First-principles data

crystal & space group & theory & remark & result & measured \\
\hline
scheelite SrWO4 & I41/a & HSE06 hybrid DFT & - & formation enthalpy -2.69 eV atom⁻¹ & formation enthalpy = -1639 kJ/mol (298 K, Barin's thermochemical tables) \\
cubic Ag2O4W & - & MS2 & - & unit-cell edge length a 9.335 Å & a = 9.35 Å (powder) \\
orthorhombic AgI2O8V & Pccn & B3LYP & it relaxed far from the starting structure & calculated energy gap 3.34 eV & - \\
spinel CdFe2O4 & - & revPBE+D3 & - & unit-cell edge length a 8.752 Å & a = 8.7 Å (spinel) \\
Td-Te2W & - & PBE+U & the highest of several in any direction & ωLO(Γ) 165 cm⁻¹ & - \\
orthorhombic Cs2HgSe8Sn3 & P212121 & rev-vdW-DF2 & - & unit-cell edge length a 7.990 Å; b-axis lattice constant 12.603 Å; lattice constant c 18.613 Å & a = 7.92, b = 12.666, c = 18.538 Å (293 K, diffraction, on the paper's own axes) \\
rhombohedral LuNaS2 & R-3m & vdW-DF-cx & - & calculated energy gap 2.18 eV & - \\
hauerite (MnS2) & Pa-3 & DFT-LDA & - & unit-cell edge length a 5.392 Å & a = 6.095 Å (pyrite) \\